Computed values

Crystal, Space group, Case, Theory, Remark, Result, lab value
ZrPt2Se5Te, "Cm, monoclinic", "2D sheet, 1-layer slab", rVV10, -, electron effective mass 0.46 m_e, -
NbRh3(311), "Pm-3m, cubic", d_slab = 4.6 Å, r²SCAN, -, average nearest-neighbor distance ⟨dNN⟩ 2.512 Å; extent of the slab's atomic coordinates along the surface normal 3.237 Å; minimum distance between any two atoms 2.475 Å, -
YInO3, P63cm, "Ta substituting for Y (site 2 of 2), 1 in 6", optB86b-vdW, doubtful: it includes the strain energy of another functional's geometry, substitution energy 3.50 eV, -
HfZrTi2O8, I-4, -, MACE-MPA-0 (machine-learned potential), -, heat of formation -3.39 eV atom⁻¹, -
BaZn2Al(11-20), "R-3m, rhombohedral", d_slab = 8.8 Å, GAM, -, D(E) averaged from about 0.2 eV below to about 0.2 eV above EF 0.667 states/eV per atom, -
Ir4Pt5(100), "I4/mmm, tetragonal", d_slab = 8.2 Å, GGA-PBEsol, -, D(E) averaged from about 0.2 eV below to about 0.2 eV above EF 1.583 states/eV per atom, -
Ti6Al2N, "Fm-3m, cubic", "Hf-on-Ti substitution, substitution level 1/24", GGA-PBEsol, -, D(E) averaged from about 0.4 eV below to about 0.4 eV above EF 1.045 states/eV per atom, -
ThCr2Si2-type LaCo2Si2, -, "neutral Co on the Si site, 25 atoms per supercell", AM05, -, D(E) averaged from about 0.4 eV below to about 0.4 eV above EF 0.825 states/eV per atom, -
Ca2Ni4InSb3, "P-4m2, tetragonal", "neutral Sb on the Ni site (site 2 of 3), 30 atoms per supercell", r²SCAN, -, mean outward relaxation of the nearest neighbours around the defect 0.306 Å; maximum atomic displacement in the host lattice 0.559 Å, -
YTiNbIr2, "I-4m2, tetragonal", "Pt-on-Ir substitution, substitution level 1/10", PET-OMat-S (machine-learned potential), -, substitution energy 0.00 eV, -
V6MnIn, "Pm-3, cubic", "neutral Mn-site vacancy, 32 atoms per supercell", HSE, -, D(E) averaged from about 0.4 eV below to about 0.4 eV above EF 0.718 states/eV per atom, -
Li6Ta6O17N, "P1, triclinic", -, r2SCAN+D3(BJ)-ATM, -, maximum spin magnetic moment on a single atom 0.665 μ_B, -
YRu4Sn6, I-42m, "In substituting for Sn (site 1 of 2), 1 in 18", DFT-LDA, -, D(E) averaged from about 0.4 eV below to about 0.4 eV above EF 0.660 states/eV per atom, -
Ag4SnSe5(001), "I4/m, tetragonal", d_slab = 5.5 Å, HSE, -, calculated bandgap 0.00 eV, -
ordered Y3Sc0.5In0.5N4, "P2/m, monoclinic", "neutral interstitial Sc, 32 atoms per supercell, pure elements as reference", r²SCAN, -, E_form 5.14 eV, -
BaMgInGa3, "P3m1, trigonal", -, SOGGA11, -, V/N 26.9 A^3/atom, -
full-Heusler Co2FeAl, -, "In-on-Fe substitution, substitution level 1/8", r²SCAN, -, unit cell dimension a 5.697 Å; mean dopant–neighbour distance over the 8 closest atoms 2.550 Å; change in cell volume per atom 2.027 %, -
SrAg5Al7, "Cm, monoclinic", -, GGA-PBEsol, -, D(E) averaged from about 0.4 eV below to about 0.4 eV above EF 0.258 states/eV per atom, -
Ca2AuGe2, "C2/m, monoclinic", "Sr-on-Ca substitution (11-fold site), substitution level 1/12", HSE, -, D(E) averaged from about 0.4 eV below to about 0.4 eV above EF 0.241 states/eV per atom, -
CoCuAl2, "Fm-3m, cubic", -, BEEF-vdW, -, D(E) averaged from about 0.4 eV below to about 0.4 eV above EF 0.544 states/eV per atom, -
kesterite-type CZTSe, -, "Ru-on-Sn substitution, substitution level 1/4", DFT-LDA, doubtful: it includes the strain energy of another functional's geometry, substitution energy 2.05 eV, -
ε-InSe, P-6m2, -, HSE06+D3(BJ), -, calculated max. energy gap near EF 1.165 eV; calculated HOMO-LUMO energy gap ΔEHL 1.165 eV, "band gap = 1.31 eV (4 K, near-band-edge photoluminescence peak)"
LiZrSe2(11-20), "P-3m1, trigonal", d_slab = 11.0 Å, DFT-LDA, -, work function 4.48 eV, -
BaSn2O3, "Cmcm, orthorhombic", -, HSE, -, directionally averaged hole effective mass (harmonic mean) 0.341 m_e, -
La3As2S, "P-3m1, trigonal", -, GGA-PBEsol, without LO-TO splitting, ω_max(Γ) 230 cm⁻¹, -
Nb5Si3 (pentaniobium trisilicide), "Fmmm, orthorhombic", "Ta-on-Nb substitution (11-fold site), substitution level 1/20", optB88-vdW, -, D(E) averaged from about 0.4 eV below to about 0.4 eV above EF 0.426 states/eV per atom, -
Sr2IrO3(100), "Immm, orthorhombic", d_slab = 7.3 Å, r²SCAN, -, work function 2.28 eV, -
Rb2ReCl6(111), "Fm-3m, cubic", d_slab = 5.7 Å, HSE, not the ground state, average nearest-neighbor distance ⟨dNN⟩ 2.596 Å; extent of the slab's atomic coordinates along the surface normal 2.729 Å; minimum distance between any two atoms 2.364 Å, -
Cu3Sc2AlSiSe8, "P-4, tetragonal", -, AM05, doubtful: it includes the strain energy of another functional's geometry, formation energy referenced to the P-4 phases of Cu3Sc3SiSe8 and Cu3Al3SiSe8 2.445 meV per atom, -
HfAgGe2, "P4/nmm, tetragonal", -, AM05, -, D(E) averaged from about 0.4 eV below to about 0.4 eV above EF 0.382 states/eV per atom, -
Cs2KInF4, "Cm, monoclinic", -, PET-MAD-S 1.6+D3(BJ) (machine-learned potential), -, heat of formation -2.67 eV atom⁻¹, -
Ti4N3, I4/mmm, "(100) surface, 10.4 Å film", DFT-LDA, doubtful: it includes the strain energy of another functional's geometry, specific surface energy 1.98 J/m², -